DFT results

Formula	Space group	measured	Functional	Remark	Formation enthalpy [eV atom⁻¹]
BiCu3O2(SeO3)2Cl	Pmmn	-	HSE	-	-0.88
SrBi2O6	P-31m	-	optB88-vdW	-	-1.54
ilmenite-type manganese metatitanate	-	formation enthalpy -1358.5 kJ/mol (298 K)	GGA-PBE	-	-2.40
orthorhombic potassium vanadium trioxide	Pbcm, orthorhombic	formation enthalpy -1170 kJ/mol, or -2.425 eV/atom (orthorhombic)	HSE06+D3	-	-2.40
L12 ThRh₃	-	formation enthalpy -321.7 kJ/mol (cubic, 298 K)	BEEF-vdW	-	-0.74
epsilon-Cu₃Sn	Cmcm, orthorhombic	Cu3Sn (phase not stated): formation enthalpy -8 kcal/mol (298 K)	r²SCAN	-	0.03
CeB4	P4/mbm	-	GGA-PBEsol	-	-0.63
scacchite (manganous chloride)	R3̄m, rhombohedral	formation enthalpy -481.3 kJ/mol, or -1.663 eV/atom (298 K)	BLYP	it relaxed far from the starting structure	-1.18
Ag8GeS6	Pna21	formation enthalpy -288 kJ/mol (at 298 K, by electromotive force measurements)	r2SCAN+rVV10	-	-0.22
monoclinic Rb₄Ge(P₂S₆)₂	C2/c, monoclinic	-	MS2	-	-0.76
Nb₂AlC MAX phase	P6₃/mmc, hexagonal	-	PBE0	-	-0.68
BaMnF4	Cmc21	-	PBE+D3	-	-3.14
chalcopyrite zinc germanium diarsenide	-	formation enthalpy -73.2 kJ/mol	AM05	-	-0.14
ε-iron monosilicide	-	formation enthalpy -80.4 kJ/mol (298 K)	BLYP	-	-0.21
monoclinic potassium lead chloride	P2₁/c, monoclinic	-	rVV10	-	-1.60
KLuW2O8	C2/c	-	rev-vdW-DF2	-	-2.69